Calculated properties

crystal; symmetry; system; functional; V/N [A^3/atom]; experiment
tetragonal Al3Co2Li5; P4/mmm, #123; -; PBE; 15.3; -
Cs2PdP2; Cmcm; -; PBE; 33.1; -
trigonal Ca2SiO4; P-3m1, #164; -; r²SCAN; 13.9; Ca2SiO4 (P21/c): volume 12.24 Å³/atom (diffraction)
triclinic SiI2ClF5; P1, #1; -; r2SCAN+D4; 22.7; -
hexagonal Al4ZrSc; P6_3mc, #186; -; r²SCAN; 17.7; -
orthorhombic TaRuRb2O6; Imma, #74; -; r2SCAN+rVV10; 14.7; -
hexagonal InIrLa; P-62m, #189; -; r²SCAN; 23.3; -
Ca3CrN3; Cmcm; -; PBE; 15.6; volume 15.72 Å³/atom (diffraction)
rhombohedral TiMgO3; R3, #146; spin-paired calculation; r2SCAN+U; 10.3; TiMgO3 (R-3): volume 10.25 Å³/atom (diffraction)
monoclinic SiH4O; Cc, #9; -; rev-vdW-DF2; 11.2; -
monoclinic AuI2; C2/c, #15; -; r²SCAN; 42.4; -
LiC2; P6/mmm; -; PBE; 6.8; -
orthorhombic RbCsTe; Pnma, #62; -; r²SCAN; 50.6; -
Ba2Hf3O8; C2/m; -; r2SCANh; 16.4; -
tetragonal ZnTl3Br5; I4/mcm, #140; -; r2SCAN+rVV10; 30.7; -
RhSeCl; P63mc; -; r2SCAN+rVV10; 20.6; -